Computed values

| Compound | Symmetry | Case | Functional | Remark | Result | experiment |
|---|---|---|---|---|---|---|
| MgZr2Pt4Zn | R3m, #160 | R3m chemical order, 50% hetero-pairs | HSEsol | - | DOS within ~0.4 eV of EF 0.425 states/eV per atom | - |
| Al4CO4 | Cmc2_1, #36 | +2.25% shear, axes [010] and [100] | MGGAC | - | median optical transition energy 10.38 eV | - |
| Sr2CuF8 | C2/m | - | SevenNet-0 (machine-learned potential) | - | enthalpy of formation -2.61 eV atom⁻¹ | - |
| Ti4CoCu3 | I4mm, #107 | (001) plane strained biaxially by -0.8% | SevenNet-l3i5 (machine-learned potential) | - | strain energy 0.846 meV/atom; direction-averaged in-plane stress σip (positive for tension) -1.168 GPa | - |
| Hf5TaVC3 | P3m1, #156 | - | PBEsol | - | DOS within ~0.2 eV of EF 0.593 states/eV per atom; spin polarization around the Fermi energy 0.06 %; maximum spin magnetic moment on a single atom 0.931 μ_B | - |
| L21 NbCo2Sn | - | - | MACE-MPA-0 (machine-learned potential) | - | enthalpy of formation -0.13 eV atom⁻¹ | - |
| LuAgOSe | P4/nmm, #129 | - | LDA | - | enthalpy of formation -2.02 eV atom⁻¹ | - |
| IrGe | Pnma | at 6 GPa | r2SCAN | - | volume 15.2 A^3/atom | IrGe (Pnma) at ambient pressure: volume = 15.37 Å³/atom (diffraction) |
| LaPd3B | Pm-3m | - | HSE06 | - | volume 16.9 A^3/atom | volume = 15.13 Å³/atom (diffraction) |
| B7P4Sb3 | R3m, #160 | - | r2SCAN | - | calculated smallest direct gap 1.179 eV | - |
| Nb2AlN | P6_3/mmc, #194 | - | MACE-MPA-0 (machine-learned potential) | doubtful: it relaxed to a cell whose proportions differ from the given one's by over 8% | volume 14.1 A^3/atom | - |
| Pb2SiO4 | Pnma, #62 | under an applied pressure of 7.5 GPa | PBEsol | - | calculated bandgap 2.88 eV | - |